ZrTiSe2Te2, two-dimensional (2D) nanosheet; PET-MAD-S 1.6 (machine-learned potential); lowest optical phonon at the zone centre (negative if imaginary) 68.74 cm⁻¹
La2ScAlO6 (P4/mmm, #123); PBEsol; hole mass (harmonic mean over directions) 0.744 m_e
ZnSnCTe (I212121, #24), -1% isotropic strain within the (001) plane; PET-OMat-S (machine-learned potential); volume 22.2 Å³ per atom
TaSbSe5 (Pm, #6); PBEsol (remark: doubtful: it relaxed to a cell whose proportions differ from the given one's by over 8%); volume 33.0 Å³ per atom
SnGe2Si3N8 (C2, #5); r²SCAN (remark: doubtful); energy of formation -0.57 eV per atom
CuPt-ordered GaAs0.5Sb0.5, under 6 GPa pressure; PBE; lattice constant a 4.110 Å; lattice constant c 20.17 Å; density 5.674 g/cm³; mean distance to the nearest neighbour 2.475 Å; shortest distance from Ga to its first shell of neighbours 2.429 Å; longest distance from Ga to its first shell of neighbours 2.603 Å
Ni (Fm-3m), spins alternating (001) planes; PW91; largest spin moment on one atom 0.000 μB [experimental value: Ni (Fm-3m): ordered moment = 0.6 μB (for Ni, reduced to saturation at 0 K)]
Pb3ZrTi2O9 (Pmm2), +3% biaxial strain in the (100) plane; LDA; longest distance from Ti to its first shell of neighbours 1.997 Å; strain normal to the (100) plane -2.219 %
PdIn3 (Immm, #71); r2SCAN+rVV10 (remark: doubtful: it includes the strain energy of another functional's geometry); energy of formation -0.29 eV per atom
sodium lanthanum titanate (NaLaTi2O6) (Fm-3m, #225), under 3 GPa pressure; r²SCAN; lattice constant a 7.712 Å; density 5.121 g/cm³; mean distance to the nearest neighbour 2.088 Å; shortest distance from O to its first shell of neighbours 1.928 Å; longest distance from O to its first shell of neighbours 1.928 Å; change in volume -1.462 %
ordered Hf0.5Ti0.5O2 (Pc, #7); HSE06; calculated smallest direct gap 4.671 eV
Sn3CdO4 (P4mm, #99), same cell size and shape as Sn3MgO4; PBE0@PBE; calculated band gap 1.52 eV
Y3Si6N11 (P4bm), at 1.5 GPa; PET-OMAD-S (machine-learned potential); volume 11.7 Å³ per atom
ordered MoS0.25Se1.75 (P3m1, #156); PBE0@PBE; calculated band gap 1.67 eV
lead(II) chloride (PbCl2), two-dimensional (2D) nanosheet, uniaxial strain ε_xx = +1%, x ∥ shortest lattice vector; HSE06; ionization potential 7.90 eV
purple gold (AuAl2) (P-3m1, #164); PBEsol; density 8.324 g/cm³; mean distance to the nearest neighbour 2.667 Å; lattice constant a 3.069 Å; lattice constant c 6.136 Å; mean distance from the Al site to its 12 nearest neighbours 2.898 Å [experimental value: AuAl2 (fcc, Fm-3m): density = 7.71 g/cm³ (X-ray density from lattice constant)]
MnFe5Ni6 (P4/mmm, #123); MACE-MPA-0 (machine-learned potential); shear modulus (Hill average) 84.32 GPa; Young's modulus (Hill average) 215.4 GPa; elastic constant C11 280.6 GPa; elastic constant C12 56.71 GPa; elastic constant C13 125.6 GPa; elastic constant C33 290.8 GPa
Ta2TiMoS8 (Pmm2, #25), +0.5% isotropic strain within the (010) plane; r2SCAN+D3(BJ); longest distance from Ta to its first shell of neighbours 2.481 Å; strain normal to the (010) plane -0.232 %
InGaAlP3 (P3m1, #156); GW (G0W0@LDA); calculated band gap 1.62 eV
Gd2CuGe2O8 (Cm, #8); PBE+U; energy of formation -2.68 eV per atom
TiPb2TaO6 (Pmm2); PBE; volume 13.1 Å³ per atom
Ba2PbTi3O9 (P-3m1, #164); PBEsol (remark: without LO-TO splitting); top optical phonon 749 cm⁻¹
InGa3Se2S2 (P3m1, #156), -1.5% isotropic strain within the (0001) plane; PBE+D3(BJ); volume 23.8 Å³ per atom
Pt7Sb (Fm-3m, #225); PET-OMat-S (machine-learned potential); bulk modulus 203 GPa
Li4VCO6 (C2, #5); r2SCAN+rVV10 (remark: doubtful); hole mass (harmonic mean over directions) 8.786 m_e
MgFBr (P63/mmc, #194); PBEsol; calculated smallest direct gap 3.855 eV
TiNbAlC (P-3m1, #164), +2.4% [0001] uniaxial strain; PET-OMAD-S (machine-learned potential); volume 14.2 Å³ per atom
CsVBr3 (P63/mmc), -1.5% biaxial strain in the (0001) plane; PBEsol; volume 30.1 Å³ per atom [experimental value: unstrained CsVBr3 (P63/mmc): volume = 31.36 Å³/atom (diffraction)]
Ba2ZrRuO6 (P4/mmm, #123), same cell size and shape as Sr2ZrRuO6; PBEsol (remark: doubtful: a missing or small moment may come from starting with too little spin, or none); density of states within about 0.2 eV of the Fermi level 0.428 states/eV per atom; spin polarisation near the Fermi level 2.46 %; largest spin moment on one atom 0.193 μB
A15 trichromium silicide, +1% isotropic strain within the (110) plane; PBEsol; volume 11.3 Å³ per atom [experimental value: unstrained Cr3Si (Pm-3n): volume = 11.81 Å³/atom (diffraction)]
HfZrTi2O8 (C222); BLYP; calculated smallest direct gap 2.282 eV
V2O5 (P-1); HSE06; calculated band gap 3.21 eV [experimental value: V2O5 (orthorhombic Pmmn): optical gap = 2.08 eV (powder, 300 K, UV-vis diffuse reflectance)]